We ran r²SCAN on Ag2CuAl4 (R3m) (-2% equibiaxial strain in (0001)) (remark: doubtful) and found that its density of states within about 0.2 eV of the Fermi level is 0.264 states/eV per atom. When LaIrSbO6 (P312) (-1.5% biaxial strain in the (0001) plane) is calculated with vdW-DF2, the density of states within about 0.2 eV of the Fermi level is 0.561 states/eV per atom, the spin polarisation near the Fermi level is -82.00 % and the largest spin moment on one atom is 0.590 μB. We ran vdW-DF3-opt2 on In3Se (Imm2) (on the lattice of In3Te) and found that its density of states within about 0.2 eV of the Fermi level is 0.344 states/eV per atom and its mean Fermi velocity is 8.144 10⁵ m/s. When ZrW2MoC4 (C2/m) is calculated with r²SCAN, the density of states within about 0.2 eV of the Fermi level is 0.408 states/eV per atom. When Co3Ni3Ge2Si2 (Cm) is calculated with PBEsol, the density of states within about 0.2 eV of the Fermi level is 0.764 states/eV per atom. When TaNi7 (Fm-3m) is calculated with PBEsol, the density of states within about 0.2 eV of the Fermi level is 1.273 states/eV per atom, the spin polarisation near the Fermi level is -26.23 % and the largest spin moment on one atom is 0.369 μB. When Hf3Nb2C3N2 (I4/mmm) is calculated with r²SCAN, the density of states within about 0.2 eV of the Fermi level is 0.318 states/eV per atom, the shear modulus (Hill average) is 190.1 GPa, the Young's modulus (Hill average) is 464.0 GPa, the elastic constant C11 is 538.3 GPa, the elastic constant C12 is 193.6 GPa and the elastic constant C13 is 118.7 GPa. We ran vdW-DF-cx on Ni3Sb (Pm-3m) and found that its density of states within about 0.2 eV of the Fermi level is 0.934 states/eV per atom, its mean Fermi velocity is 2.621 10⁵ m/s, its shear modulus (Hill average) is 74.02 GPa, its Young's modulus (Hill average) is 196.9 GPa, its elastic constant C11 is 277.2 GPa and its elastic constant C12 is 150.7 GPa. When YNi5Al2 (I4/mmm) is calculated with SG4, the density of states within about 0.2 eV of the Fermi level is 0.379 states/eV per atom. We ran HSE06 on PdCu2Zn2 (R-3m) and found that its density of states within about 0.2 eV of the Fermi level is 0.180 states/eV per atom. We ran PBEsol on Hf3InO (Cmcm) (-3% biaxial strain in the (001) plane) and found that its density of states within about 0.2 eV of the Fermi level is 0.439 states/eV per atom, its energy relative to the unstrained cell is 30.29 meV/atom and its mean in-plane stress, positive in tension is -10.10 GPa. We ran r²SCAN on Sc2Au2Zn3 (C2/m) (+1.2% equibiaxial strain in (100)) and found that its density of states within about 0.2 eV of the Fermi level is 0.464 states/eV per atom, its energy relative to the unstrained cell is 2.033 meV/atom and its mean in-plane stress, positive in tension is 1.565 GPa. When MnCo3 (P63/mmc) (+2% equibiaxial strain in (0001)) is calculated with PBEsol, the density of states within about 0.2 eV of the Fermi level is 1.652 states/eV per atom, the spin polarisation near the Fermi level is 46.55 %, the largest spin moment on one atom is 0.629 μB, the energy relative to the unstrained cell is 13.61 meV/atom and the mean in-plane stress, positive in tension is 10.33 GPa. When unstrained Co0.75Mn0.25 (alloy, Fm-3m) is measured, the ordered moment is 0.6 μB (for Co, average moment). We ran LDA on SrAuS2 (R-3m) and found that its density of states within about 0.2 eV of the Fermi level is 1.093 states/eV per atom and its mean Fermi velocity is 2.059 10⁵ m/s. We ran PBEsol on technetium hexafluoride (R-3) (remark: doubtful: a missing or small moment may come from starting with too little spin, or none) and found that its density of states within about 0.2 eV of the Fermi level is 1.727 states/eV per atom. We ran WC on CsCl-type cobalt monosilicide (Pm-3m) (-4.5% biaxial strain parallel to (001), zero out-of-plane strain) and found that its density of states within about 0.2 eV of the Fermi level is 0.685 states/eV per atom, its mean Fermi velocity is 3.218 10⁵ m/s, its spin polarisation near the Fermi level is -37.24 %, its largest spin moment on one atom is 0.390 μB, its energy relative to the unstrained cell is 65.29 meV/atom and its mean in-plane stress, positive in tension is -25.37 GPa. We ran r2SCAN+D3(BJ) on TaWMoS6 (Cm) (+2% biaxial strain parallel to (001), zero out-of-plane strain) and found that its density of states within about 0.2 eV of the Fermi level is 0.277 states/eV per atom, its energy relative to the unstrained cell is 6.227 meV/atom and its mean in-plane stress, positive in tension is 2.783 GPa. When Sr2Ag2PtO2Se2 (I4/mmm) is calculated with SOGGA11, the density of states within about 0.2 eV of the Fermi level is 0.331 states/eV per atom. When NbMo (Pm-3m) is calculated with optB88-vdW, the density of states within about 0.2 eV of the Fermi level is 0.590 states/eV per atom and the mean Fermi velocity is 8.557 10⁵ m/s. When Zr3Sn (P63/mmc) is calculated with LDA, the density of states within about 0.2 eV of the Fermi level is 0.867 states/eV per atom. When Mg2La3Sn (Cmmm) (-1.2% uniaxial strain along [010]) is calculated with BEEF-vdW, the density of states within about 0.2 eV of the Fermi level is 1.032 states/eV per atom, the energy relative to the unstrained cell is 0.526 meV/atom and the uniaxial stress, positive in tension is -0.423 GPa. We ran PBEsol on InNi4Ga3 (R-3m) (+4.5% uniaxial strain along [11-20]) and found that its density of states within about 0.2 eV of the Fermi level is 0.435 states/eV per atom, its energy relative to the unstrained cell is 8.805 meV/atom and its uniaxial stress, positive in tension is 5.215 GPa. We ran r2SCAN-L on tungsten diarsenide (Cmc21) (uniaxial strain ∥ [001]: -1.5%) and found that its density of states within about 0.2 eV of the Fermi level is 0.202 states/eV per atom. When Mn4FePtPd4 (P4mm) (with the lattice vectors of Mn4FePtNi4) is calculated with HSE06, the density of states within about 0.2 eV of the Fermi level is 0.273 states/eV per atom, the spin polarisation near the Fermi level is -19.70 % and the largest spin moment on one atom is 4.271 μB.